| Formula | Space group | Case | Method | Remark | Result | measured |
|---|---|---|---|---|---|---|
| Cs2BaPbCl6 | P4/mmm | at 2 GPa | DFT-PBE | - | average volume per atom 37.6 A^3/atom | - |
| NbP | P63/mmc | - | DFT-PBEsol | - | density of states N(E) averaged over approximately E<sub>F</sub> ± 0.2 eV 0.662 states/eV per atom; average electron speed at the Fermi level 3.564 10⁵ m/s | - |
| ZrSiC<sub>2</sub> | P6<sub>3</sub>mc, No. 186 | - | DFT-PBEsol | - | m<sub>e</sub>* 0.46 mₑ | - |
| orthorhombic BaTiO<sub>3</sub> | - | - | DFT-PBE | - | average volume per atom 13.4 A^3/atom | volume = 12.85 Å³/atom (diffraction) |
| TaSiC<sub>2</sub> | P-4m2, No. 115 | - | DFT (r2SCAN) | - | DOS(E<sub>F</sub>) 0.494 states/eV per atom; average electron speed at the Fermi level 4.172 10⁵ m/s | - |
| Cu3Au-type Pt<sub>3</sub>Mn | - | - | DFT-PBE | - | C12 173.1 GPa; C44 115.1 GPa; max. atomic spin moment m<sub>s</sub> 3.807 μ_B; Drude plasma energy ħω_p averaged over directions 5.949 eV; mean ρ<sub>0</sub> × λ over crystal directions 7.721 10⁻¹⁶ Ω m²; ν<sub>H</sub> 0.314 | ordered moment = 3.64 μB (Cu3Au type, for Mn, ordered state) |
| ordered Ge<sub>0.125</sub>Si<sub>0.875</sub> | Cm, No. 8 | - | DFT-PBEsol | - | lattice constant a 12.82 Å; cell length b 3.869 Å; cell parameter along the c axis 6.695 Å; density 2.734 g/cm3; average nearest-neighbor distance 2.358 Å; ∠(a, c) of the conventional cell 100.0 degrees | - |
| CuCl2 | P21/c | - | DFT-PBE | - | density of states N(E) averaged over approximately E<sub>F</sub> ± 0.2 eV 0.630 states/eV per atom | - |
| InAl2NP2 | P3m1 | on the lattice of GaAl2NP2 | PBE0 | doubtful: the run may have ended in a false, metastable or unconverged electronic or spin state | calculated energy gap 0.36 eV | - |
| B11 TiCu | - | uniaxial strain ∥ [110]: -1.5% | DFT-PBEsol | - | average volume per atom 13.7 A^3/atom | unstrained TiCu (P4/nmm): volume = 14.22 Å³/atom (diffraction) |
| Sr<sub>2</sub>PbHf<sub>3</sub>O<sub>9</sub> | P4/mmm, No. 123 | - | DFT-PBE | - | lattice constant a 4.142 Å; cell parameter along the c axis 12.43 Å; density 8.266 g/cm3; average nearest-neighbor distance 2.238 Å; smallest first-neighbour distance of hafnium 2.065 Å; longest Hf–X distance (X = first-shell neighbor) 2.082 Å | - |
| La<sub>2</sub>MnN<sub>2</sub>Cl<sub>2</sub> | I4/mmm, No. 139 | - | DFT-PBEsol | doubtful | max. atomic spin moment m<sub>s</sub> 2.729 μ_B | - |
| Mg<sub>4</sub>MnO<sub>5</sub> | I4/mmm, No. 139 | under biaxial strain of +1% in the (001) plane | MACE-MPA-0 (machine-learned potential) | - | average volume per atom 10.2 A^3/atom | - |
| famatinite-type Cu<sub>3</sub>AsSe<sub>4</sub> | - | uniaxial strain ∥ [001]: +1.5% | DFT-PBEsol | - | lattice constant a 5.507 Å; cell parameter along the c axis 11.14 Å; density 5.715 g/cm3; average nearest-neighbor distance 2.379 Å; smallest first-neighbour distance of selenium 2.363 Å; longest Se–X distance (X = first-shell neighbor) 2.474 Å | unstrained Cu3AsSe4 (I-42m): a = 5.57, c = 10.957 Å (298 K), density = 5.61 g/cm³ |
| Ba<sub>3</sub>ZrTi<sub>2</sub>O<sub>9</sub> | P4mm, No. 99 | 15 GPa | DFT-PBEsol | - | average volume per atom 12.3 A^3/atom | - |
| Rb3NaMg4F12 | Im-3m | +0.75% biaxial strain in the (111) plane | DFT-PBE | - | m<sub>e</sub>* 0.50 mₑ | - |